{"compound": "spinel CuRh2S4", "space_group": "Fd-3m, No. 227", "method": "SCAN", "heat of formation [eV/atom]": -0.59}
{"compound": "rock-salt EuSe", "space_group": "Fm-3m", "method": "AM05", "magnetization M [μ_B/atom]": 3.48, "experiment": "saturation moment per atom 3.35 μB (NaCl type, 0 K, ferromagnetic state in applied field)"}
{"compound": "VAu2", "space_group": "Cmcm", "method": "HSEsol", "spin moment at the V site [Bohr magnetons]": 2.32}
{"compound": "2-manganese tetraphosphide", "space_group": "P-1, No. 2", "method": "PBE+D3", "heat of formation [eV/atom]": -0.48}
{"compound": "inverse Heusler Fe2CoSi", "method": "BLYP", "magnetization M [μ_B/atom]": 1.25, "experiment": "saturation moment per atom 1.3 μB (polycrystal, 1.8 K, SQUID magnetometry)"}
{"compound": "NaYbP2S6", "space_group": "P-1, No. 2", "method": "optB86b-vdW", "heat of formation [eV/atom]": -0.85}
{"compound": "calcite-type cobaltous carbonate", "method": "r2SCAN+U", "heat of formation [eV/atom]": -1.52, "experiment": "formation enthalpy -1.478 eV/atom (298 K)"}
{"compound": "Tb4GaSbS9", "space_group": "Aea2, No. 41", "method": "BLYP", "V/N [Å^3/atom]": 24.1, "experiment": "volume 21.94 Å³/atom (293 K, diffraction)"}